compound & space group & system & functional & remark & result & observed \\
\hline
CaMgAgY & F-43m & +2.4% uniaxial strain along [110] & HSE & without LO-TO splitting & maximum zone-center phonon frequency (no LO-TO splitting) 224 cm-1 & - \\
MgSnZn₂O₄ & #25 & - & GGA-PBEsol & - & lowest zone-center optical phonon frequency (negative if imaginary) 22.57 cm-1 & - \\
TiTa₂Ru & #216 & at 9 GPa & GGA-PBEsol & - & volume 15.2 Å³/atom & - \\
NiGaO₃ & #194 & +0.5% biaxial strain in the (11-20) plane & HSE & - & volume 9.8 Å³/atom & - \\
Ga2AlP2Bi & Imm2 & - & r²SCAN & - & theoretical Eg (direct) 0.474 eV & - \\
CdScS₂ & #166 & - & HSE & - & mean density of states in a window of roughly ±0.2 eV centred on EF 0.541 states/eV per atom; Fermi velocity averaged over the Fermi surface 3.947 10⁵ m/s; isotropic shear modulus μ (Hill approximation) 17.49 GPa; Young's modulus (Voigt–Reuss–Hill average) 46.34 GPa; C11 103.1 GPa; C12 32.30 GPa & - \\
hexagonal GST-147 & - & +2.4% uniaxial strain along [1-100], other dimensions held & LDA & - & E(ε) − E(0) 4.763 meV/atom; uniaxial normal stress (compression negative) 2.083 GPa & - \\
CaAg₂Te₂ & #164 & - & GGA-PBEsol & - & incompressibility 50 GPa & - \\
InGa₂P₃ & #119 & at 2 GPa & GFN1-xTB (tight binding) & - & volume 22.8 Å³/atom & - \\
ordered Cd₀.₂₅Zn₀.₅Hg₀.₂₅Se₀.₂₅Te₀.₇₅ & #8 & +2% biaxial strain in the (001) plane, other dimensions held & Stillinger-Weber (force field) & - & lowest zone-center optical phonon frequency (negative if imaginary) 67.27 cm-1 & - \\
ruthenium monoboride & #187 & -1% biaxial strain in the (10-10) plane & PBEsol+DMFT & - & theoretical bandgap energy 0.00 eV & - \\
KNa₂As & #160 & - & PET-MAD-S 1.6 (machine-learned potential) & - & ΔEf -0.48 eV atom⁻¹ & - \\
1T-platinum disulfide & - & +2.25% shear strain between [1-100] and [0001] & r2SCAN+D3(BJ) & - & E(ε) − E(0) 0.740 meV/atom; shear stress 0.554 GPa & - \\
3R-WS2 & R3m & +3.6% shear strain between [11-20] and [1-100] & PET-OMat-S+D3(BJ) (machine-learned potential) & - & E(ε) − E(0) 6.802 meV/atom; shear stress 3.412 GPa & - \\
AuAlS₂ & #84 & - & MACE-MPA-0 (machine-learned potential) & - & lowest zone-center optical phonon frequency (negative if imaginary) 48.81 cm-1 & - \\
Ca₂Ga₃Ge & #8 & - & r²SCAN & - & total EPC strength λ 0.693; mean free path of electrons at 300 K 3.853 nm & - \\
MgAgCl₃ & #162 & - & HSEsol & - & theoretical Eg (direct) 4.555 eV & - \\
Ga3AlN4 & R3m & - & HISS & - & theoretical Eg (direct) 4.478 eV & Ga3AlN4 (alloy, P63mc): band gap 3.95 eV (film, 106 nm, 300 K, spectroscopic ellipsometry) \\
AgHg₂GaSe₄ & #121 & - & ωB97X & - & theoretical bandgap energy 4.43 eV & - \\
silicon carbide & #24 & - & vdW-DF3-opt2 & - & volume 11.1 Å³/atom & SiC (24-layer polytype, R3m): volume 10.37 Å³/atom (diffraction) \\
V₂NSb & #194 & - & r²SCAN & - & volume 13.5 Å³/atom & - \\
CoPt₂Ni & #123 & - & r²SCAN & - & mean density of states in a window of roughly ±0.2 eV centred on EF 0.749 states/eV per atom; Fermi velocity averaged over the Fermi surface 4.002 10⁵ m/s; spin polarization near the Fermi level -58.48 %; maximum atom-resolved spin moment 2.213 Bohr magnetons & - \\
BaTiWO₆ & #149 & - & HSE & - & lowest zone-center optical phonon frequency (negative if imaginary) -102.3 cm-1 & - \\
Ba₂ZrPbO₆ & #225 & - & LDA & - & total (electronic + ionic) dielectric constant 45.2 & - \\
LaCuBi₂ & #129 & - & GGA-PBEsol & without LO-TO splitting & maximum zone-center phonon frequency (no LO-TO splitting) 146 cm-1 & - \\
Y₃ZrN₄ & #65 & - & PET-OMat-S (machine-learned potential) & - & ΔEf -1.82 eV atom⁻¹ & - \\
MoVTe4 & P-6m2 & -4.5% uniaxial strain along [1-100], other dimensions held & r²SCAN & - & net magnetic moment μ 0.17 μB per atom & - \\
MnCo & #187 & - & PET-OMAD-S (machine-learned potential) & - & volume 10.0 Å³/atom & - \\
MgCu2O3 & Pmmn & - & PBEsol+DMFT & - & largest paramagnetic-state d-shell local moment at long times 0.852 Bohr magnetons; maximum instantaneous local moment of a d shell 0.936 Bohr magnetons & - \\
L12 MnNi₃ & - & +1% uniaxial strain along [001] & HSE & - & net magnetic moment μ 1.46 μB per atom & unstrained Ni0.75Mn0.25 (Pm-3m): saturation moment per atom 1.02 μB (atomically ordered) \\
Ti₆BAs₂ & #189 & - & GGA-PBEsol & - & incompressibility 161 GPa & - \\
MnNiCu2 & I-4m2 & - & MACE-MPA-0 (machine-learned potential) & - & ΔEf -0.02 eV atom⁻¹ & - \\